Simulation summary

When KBaSeCl (P4/mmm) is calculated with r2SCAN, the formation enthalpy is -2.3 eV atom⁻¹.
We ran MACE-MPA-0 (machine-learned potential) on Cu3N (#221) (uniaxial [111] strain of +3%) and found that its volume per atom is 14 Å³/atom. Experimentally, unstrained Cu3N (Pm-3m) has a volume of 13.87 Å³/atom (diffraction).